{"formula": "Zr2AuC", "sg": "#11", "case": "neutral vacant C site (Va_C), supercell size: 32 atoms", "xc": "HSE", "electronic DOS in a window of about ±0.4 eV centered on the Fermi energy [states/eV per atom]": 0.456}
{"formula": "Y3Pd2Ga", "sg": "#123", "xc": "HISS", "electronic DOS in a window of about ±0.4 eV centered on the Fermi energy [states/eV per atom]": 0.447}
{"formula": "Mg2Ir2Ga", "sg": "#127", "case": "neutral vacant Mg site (Va_Mg), supercell size: 40 atoms", "xc": "GGA-PBEsol", "electronic DOS in a window of about ±0.4 eV centered on the Fermi energy [states/eV per atom]": 0.239}
{"formula": "Nb2Pt3S6Se4", "sg": "#156", "xc": "M06-SX", "electronic DOS in a window of about ±0.4 eV centered on the Fermi energy [states/eV per atom]": 0.180}
{"formula": "YGa5Al", "sg": "#123", "case": "neutral interstitial Ga (Ga_i), supercell size: 28 atoms", "xc": "HSE", "electronic DOS in a window of about ±0.4 eV centered on the Fermi energy [states/eV per atom]": 0.330}
{"formula": "NiAsS", "sg": "P213", "case": "neutral S-on-Ni antisite, 24-atom cell", "xc": "r²SCAN", "electronic DOS in a window of about ±0.4 eV centered on the Fermi energy [states/eV per atom]": 0.468}
{"formula": "Pd2AgCu5", "sg": "#139", "xc": "OFR2", "electronic DOS in a window of about ±0.4 eV centered on the Fermi energy [states/eV per atom]": 0.350}
{"formula": "Ni", "sg": "#166", "xc": "HSE", "remark": "doubtful: the run may have ended in a false, metastable or unconverged electronic or spin state", "electronic DOS in a window of about ±0.4 eV centered on the Fermi energy [states/eV per atom]": 0.370, "spin polarisation of the electronic states near the Fermi level [%]": -42.56, "maximum atom-resolved spin moment [μB]": 1.076, "experiment": "Ni (Fm-3m): ordered moment 0.6 μB (for Ni, reduced to saturation at 0 K)"}
{"formula": "Ca3Cu2Ga9", "sg": "C2/m", "xc": "r²SCAN", "electronic DOS in a window of about ±0.4 eV centered on the Fermi energy [states/eV per atom]": 0.229}
{"formula": "La3ZnO6", "sg": "#36", "case": "Al at the Zn position (Al_Zn), substituted fraction x = 1/4", "xc": "HSE", "electronic DOS in a window of about ±0.4 eV centered on the Fermi energy [states/eV per atom]": 0.438}
{"formula": "LaRhGa3", "sg": "#107", "case": "neutral Rh-on-Ga antisite defect (Rh_Ga) (5-fold site), supercell size: 25 atoms", "xc": "r²SCAN", "electronic DOS in a window of about ±0.4 eV centered on the Fermi energy [states/eV per atom]": 0.546}
{"formula": "TiNbMo5", "sg": "#42", "case": "Cr at the Mo position (Cr_Mo) (site 4 of 5), with 5% chromium", "xc": "r²SCAN+rVV10", "electronic DOS in a window of about ±0.4 eV centered on the Fermi energy [states/eV per atom]": 0.784}
{"formula": "Fe2Pd", "sg": "#227", "case": "neutral Fe-on-Pd antisite defect (Fe_Pd), supercell size: 24 atoms", "xc": "r²SCAN", "electronic DOS in a window of about ±0.4 eV centered on the Fermi energy [states/eV per atom]": 0.603, "spin polarisation of the electronic states near the Fermi level [%]": -55.21, "net spin magnetisation per cell [μB]": 49.89, "maximum atom-resolved spin moment [μB]": 3.122}
{"formula": "Sc3AgIn2", "sg": "#123", "case": "neutral vacant Ag site (Va_Ag), supercell size: 24 atoms", "xc": "HSE", "electronic DOS in a window of about ±0.4 eV centered on the Fermi energy [states/eV per atom]": 0.535}
{"formula": "CrMnAl", "sg": "#107", "case": "Fe at the Cr position (Fe_Cr), substituted fraction x = 1/9", "xc": "r²SCAN", "electronic DOS in a window of about ±0.4 eV centered on the Fermi energy [states/eV per atom]": 0.645}
{"formula": "La5As4Sb", "sg": "Immm", "case": "Te substituting for As (site 1 of 2), 1 in 12", "xc": "GGA-PBEsol", "remark": "doubtful: it relaxed to a cell whose proportions differ from the given one's by over 8%", "electronic DOS in a window of about ±0.4 eV centered on the Fermi energy [states/eV per atom]": 0.170}
{"formula": "2H-TaSe2", "case": "Zr at the Ta position (Zr_Ta), with 7.14% zirconium", "xc": "TM", "remark": "doubtful: the cells may differ in a second way, such as a distortion that only some of them made, so their differences needn't come from the stated change", "electronic DOS in a window of about ±0.4 eV centered on the Fermi energy [states/eV per atom]": 0.598}
{"formula": "RuPt12Pd3", "sg": "#123", "xc": "HSE", "electronic DOS in a window of about ±0.4 eV centered on the Fermi energy [states/eV per atom]": 1.062}
{"formula": "Rh3Ge2", "sg": "#164", "xc": "r²SCAN", "remark": "doubtful", "electronic DOS in a window of about ±0.4 eV centered on the Fermi energy [states/eV per atom]": 0.301}
{"formula": "Nb2Cu3Al", "sg": "#194", "case": "Zr at the Nb position (Zr_Nb), substituted fraction x = 1/12", "xc": "r²SCAN+rVV10", "electronic DOS in a window of about ±0.4 eV centered on the Fermi energy [states/eV per atom]": 0.739, "spin polarisation of the electronic states near the Fermi level [%]": -38.59, "net spin magnetisation per cell [μB]": 11.19, "maximum atom-resolved spin moment [μB]": 0.825}
{"formula": "B2 VRu", "case": "Pd at the vanadium position (Pd_V), with 12.5% palladium", "xc": "HSE", "electronic DOS in a window of about ±0.4 eV centered on the Fermi energy [states/eV per atom]": 0.716}
{"formula": "α′-Ag3In", "sg": "Pm-3m", "case": "Al substituting for In, 1 in 8", "xc": "BEEF-vdW", "remark": "doubtful", "electronic DOS in a window of about ±0.4 eV centered on the Fermi energy [states/eV per atom]": 0.354}
{"formula": "GdNi4As2", "sg": "#136", "xc": "GGA-PBEsol", "electronic DOS in a window of about ±0.4 eV centered on the Fermi energy [states/eV per atom]": 0.781, "spin polarisation of the electronic states near the Fermi level [%]": -4.43, "Hill-averaged shear modulus GH [GPa]": 73.15, "isotropic Young's modulus in the Voigt–Reuss–Hill (VRH) scheme [GPa]": 191.1, "elastic modulus C11 [GPa]": 227.5, "elastic modulus C12 [GPa]": 121.8}
{"formula": "TaMo2SnS8", "sg": "#187", "case": "neutral vacant S site (Va_S) (site 4 of 4), supercell size: 36 atoms", "xc": "LDA", "electronic DOS in a window of about ±0.4 eV centered on the Fermi energy [states/eV per atom]": 0.181}